First-principles data

[DFT (PBE)] ordered KBr0.5I0.5 (No. 123), +4.5% shear deformation between [100] and [001]: energy relative to the unstrained cell = 0.384 meV/atom, shear stress = 0.074 GPa
[SevenNet-0 (machine-learned potential)] Cu2ZnSnO4 (No. 164), -1% (0001) biaxial strain: volume = 13.5 Å³/atom
[DFT (PBE)] GeSiC2 (I-42d): formation energy = 0.05 eV/atom
[PET-OMat-S (machine-learned potential)] LiCaGa (No. 187) (remark: without LO-TO splitting): highest zone-center phonon = 323 cm-1
[PET-OMat-S (machine-learned potential)] La2AuZn (No. 123): elastic constant C44 = 21.55 GPa, Poisson's ratio (Hill average) = 0.332, longitudinal speed of sound in a polycrystal = 3.035 km/s, transverse speed of sound in a polycrystal = 1.523 km/s, elastic Debye temperature = 169.9 K
[DFT (PBE)] rock-salt MoN: volume = 10.2 Å³/atom [lab value: MoN (P63mc): volume 10.01 Å³/atom (diffraction)]
[DFT (PBE)] TiCoNiGa (No. 99), using the TiCoNiAl cell parameters: Drude plasma energy (along c) = 3.176 eV, resistivity times mean free path, ρλ (mean over directions) = 12.23 10⁻¹⁶ Ω m², resistivity times mean free path, ρλ (in the basal plane) = 11.25 10⁻¹⁶ Ω m², resistivity times mean free path, ρλ (along c) = 14.79 10⁻¹⁶ Ω m²
[DFT (PBE)] RbGaCuAs2 (No. 115) (remark: doubtful): density of states within about 0.2 eV of the Fermi level = 0.233 states/eV per atom
[r2SCAN meta-GGA] Ni3Au3Sn2 (No. 166): volume = 16.2 Å³/atom
[PBE+D3(BJ)] demicheleite-(Cl) (BiSCl): volume = 25.3 Å³/atom [lab value: volume 25.79 Å³/atom (diffraction)]
[PET-OMat-S (machine-learned potential)] Cd7ZnTe8 (P3m1): volume = 35.5 Å³/atom
[DFT (PBE)] Ti2TaRh6Pt3 (No. 25), using the Ti2TaCo6Pt3 cell parameters: calculated band gap = 0.00 eV
[PET-MAD-S 1.6+D3(BJ) (machine-learned potential)] S (No. 154), +3% strain along [1-100], no Poisson relaxation (remark: without LO-TO splitting): highest zone-center phonon = 461 cm-1 [lab value: unstrained S (orthorhombic (rhombic), Fddd): highest zone-centre phonon 477 cm⁻¹ (100 K, Raman-active Ag internal mode, Raman scattering)]
[DFT (PBE)] WSiC2 (No. 186), [11-20] axis strained uniaxially by +1.5%: density of states within about 0.2 eV of the Fermi level = 0.352 states/eV per atom, energy relative to the unstrained cell = 2.514 meV/atom, uniaxial stress, positive in tension = 4.978 GPa
[DFT (PBE)] ordered Ta0.8Nb0.2C (No. 166), -1.5% (0001) biaxial strain: volume = 11.0 Å³/atom
[SevenNet-l3i5 (machine-learned potential)] hexagonal Na3Sb (No. 194), -2.4% (11-20) biaxial strain: energy relative to the unstrained cell = 4.269 meV/atom, mean in-plane stress, positive in tension = -1.004 GPa
[DFT (PBEsol)] Fe2PbGeI2, 2D form, using the Al2PbGeI2 cell parameters (remark: doubtful): work function = 4.18 eV
[DFT (PBEsol)] MnN (Fm-3m) (remark: not the ground state): density of states within about 0.2 eV of the Fermi level = 0.602 states/eV per atom, mean Fermi velocity = 5.082 10⁵ m/s, spin polarisation near the Fermi level = -19.73 %, shear modulus (Hill average) = 158.7 GPa, elastic constant C44 = 143.1 GPa, largest spin moment on one atom = 2.513 μB [lab value: MnN (θ, tetragonally distorted rocksalt, I4/mmm): ordered moment 3.3 μB (for Mn, 298 K, neutron powder diffraction)]
[DFT (PBE)] TiS2, 2D form, using the HfS2 cell parameters: calculated band gap = 0.61 eV
[PET-OMat-S (machine-learned potential)] MnFeNi6 (No. 123): elastic constant C44 = 134.3 GPa, Poisson's ratio (Hill average) = 0.268, longitudinal speed of sound in a polycrystal = 5.844 km/s, transverse speed of sound in a polycrystal = 3.289 km/s, elastic Debye temperature = 487.7 K
[PET-OMAD-S (machine-learned potential)] Sn3GeSi8 (Cm), -2% uniaxial strain along [010]: energy relative to the unstrained cell = 3.007 meV/atom, uniaxial stress, positive in tension = -2.102 GPa
[HSE06@PBE] ordered Sn0.5Si0.5O2 (No. 3): calculated band gap = 4.12 eV
[rev-vdW-DF2] ordered KCl0.5I0.5 (No. 38), using the Tl2ClI cell parameters: calculated smallest direct gap = 4.035 eV
[r2SCAN meta-GGA] BiI3 (No. 12): calculated band gap = 2.62 eV [lab value: BiI3 (R-3): band gap 1.67 eV]